Computed values

RbLiBr₂ (space group Immm, no. 71) by GGA-PBEsol (remark: doubtful) => direction-averaged hole mass mh (harmonic mean) 1.095 m_0
Mg2Pt3Pd8 (space group P-1), (010) surface, 11.8 Å film by GGA-PBEsol => density of states N(E) averaged over approximately EF ± 0.2 eV 1.286 states/eV per atom
Mo₃S₂Se₄, neutral vacant S site (site 1 of 2) in a sheet, supercell of 27 atoms by HSE (remark: doubtful) => VBM depth below vacuum 5.39 eV
Ba₄Au₂S₄BrCl (space group P2/m, no. 10) by evGW0@r2SCAN (remark: doubtful: the cells may differ in a second way, such as a distortion that only some of them made, so their differences needn't come from the stated change) => calculated energy band gap 3.51 eV
MgZn₃O₄ (space group C2/m, no. 12) by r²SCAN => average volume per atom 12.4 A^3/atom
V₄Ni₅ (space group I4/mmm, no. 139), Ni-site Co (next to 8 Ni and 4 V), on 1 of 15 sublattice sites by BEEF-vdW => density of states N(E) averaged over approximately EF ± 0.4 eV 1.226 states/eV per atom
Pb₃TeO₄I₂ (010) (space group Amm2, no. 38), film 11.4 angstroms in thickness by HSE => calculated minimum direct band gap 3.016 eV
ruthenium monoboride (RuB) (space group I4₁md, no. 109), (110) surface, film 4.0 angstroms in thickness by GGA-PBEsol => density of states N(E) averaged over approximately EF ± 0.2 eV 0.652 states/eV per atom
LiBaBO₃ (space group P2₁/c, no. 14), B-site Ge, on 1 of 8 sublattice sites by HSE => calculated largest eigenvalue gap in the neighborhood of the Fermi level 2.209 eV, calculated HOMO-LUMO energy gap ΔEHL 2.143 eV, total spin magnetic moment of the cell 1 μB, largest local magnetic moment (spin contribution) 0.122 μB
CdFeC2O6 (space group R-3), B substituting for C, 1 in 8 by GGA-PBEsol => total spin magnetic moment of the cell 17 μB, largest local magnetic moment (spin contribution) 3.720 μB
gallium(III) sulfide (Ga₂S₃) (space group Cm, no. 8), Ga-site Zn (site 4 of 4), on 1 of 12 sublattice sites by r²SCAN => lattice parameter a 16.32 Å, cell parameter along the b axis 3.628 Å, c-axis lattice parameter 9.053 Å, avg. dopant–NN distance (4 neighbors) 2.328 Å, lattice volume change on a per-atom basis 0.311 %
HfZr₂Pd (space group P4/mmm, no. 123) by r2SCAN-L => density of states N(E) averaged over approximately EF ± 0.4 eV 0.960 states/eV per atom
MgYIn (space group P31m, no. 157), Mg-site Al, on 1 of 9 sublattice sites by HSE => density of states N(E) averaged over approximately EF ± 0.4 eV 0.323 states/eV per atom
MgZn₄O₅ (010) (space group Immm, no. 71), film 6.4 angstroms in thickness by BLYP => electron affinity (EA) 3.56 eV; vs observed: Zn0.8Mg0.2O (P63mc): electron affinity 3.7 eV (film, UPS and UV-vis Tauc gap)
In₄AlAs₂Sb₃ (100) (space group Imm2, no. 44), film 4.4 angstroms in thickness by r²SCAN => calculated minimum direct band gap 1.225 eV
BaAg2GaGe, (100) film, about 9 Å thick (on the ordered crystal's own axes), with Au for the outermost Ag by mTASK (remark: doubtful) => density of states N(E) averaged over approximately EF ± 0.2 eV 0.455 states/eV per atom
Ta₂VN₃ (space group R32, no. 155) by GGA-PBEsol => average volume per atom 9.9 A^3/atom
RbSnSe2S (space group P-1), Te substituting for S, 10% Te by r²SCAN => lattice parameter a 6.960 Å, cell parameter along the b axis 7.382 Å, c-axis lattice parameter 7.951 Å, avg. dopant–NN distance (2 neighbors) 2.818 Å, lattice volume change on a per-atom basis 1.436 %
Ti₄Cu₃Al (space group P4mm, no. 99), Ti-site Hf (site 2 of 4), on 1 of 16 sublattice sites by r²SCAN => density of states N(E) averaged over approximately EF ± 0.4 eV 0.508 states/eV per atom
Ba₄Bi₂O (100) (space group I4mm, no. 107), film 5.2 angstroms in thickness by GGA-PBEsol => surface formation energy 0.43 J/m2
Ga₂Al₃PAs₄ (space group Imm2, no. 44) by GGA-PBEsol => lowest Γ-point phonon frequency excluding acoustic modes (imaginary reported as negative) 61.14 cm⁻¹
MgSc₃In₂ (110) (space group P4/mmm, no. 123), film 5.0 angstroms in thickness by GGA-PBEsol => surface formation energy 1.17 J/m2
FrIBrCl (space group R3m, no. 160), neutral native Cl interstitial, supercell of 32 atoms by DD-RSH-CAM => calculated largest eigenvalue gap in the neighborhood of the Fermi level 3.056 eV, calculated HOMO-LUMO energy gap ΔEHL 3.056 eV, total spin magnetic moment of the cell 1 μB, largest local magnetic moment (spin contribution) 0.456 μB
Mn₂Ag₂AsS₆ (space group C2/m, no. 12) by GGA-PBEsol (remark: not the ground state) => lattice parameter a 5.946 Å, cell parameter along the b axis 10.01 Å, c-axis lattice parameter 7.150 Å, D_calc 4.697 g/cm³, average nearest-neighbor distance ⟨dNN⟩ 2.291 Å, β (conventional cell) 100.1 degrees
VFe₂Pt₃, (110) surface slab, ~8 Å thick ({110} of the parent tetragonal lattice), outermost Fe replaced by Os by BEEF-vdW => net magnetic moment μ 0.69 μB per atom
L10 CoNi (110), film 5.1 angstroms in thickness by TM => net magnetic moment μ 1.29 μB per atom
Ni₆SbTe₂ (100) (space group I4mm, no. 107), film 5.6 angstroms in thickness by r²SCAN => average nearest-neighbor distance ⟨dNN⟩ 2.460 Å, shortest nearest-neighbor distance 2.333 Å
Sr₄Sb₃ (space group I-43d, no. 220), neutral vacant Sb site, Sr-rich limit, 28-atom supercell by PBEsol+D3(BJ) (remark: doubtful: it includes the strain energy of another functional's geometry) => formation energy E_f -1.56 eV
Ni₂AuGa (space group P4/mmm, no. 123), neutral vacant Au site, supercell of 32 atoms by optB88-vdW => density of states N(E) averaged over approximately EF ± 0.4 eV 0.763 states/eV per atom
Sb₄SiSe₇S (space group R3m, no. 160) by MS2 => ΔHf -0.27 eV atom⁻¹
Ag₂Al (100) (space group P4/nmm, no. 129), film 8.6 angstroms in thickness by PET-OMat-S (machine-learned potential) => surface formation energy 0.90 J/m2
Y₅Rh₂Au (space group Fmmm, no. 69) by HSE => density of states N(E) averaged over approximately EF ± 0.4 eV 0.668 states/eV per atom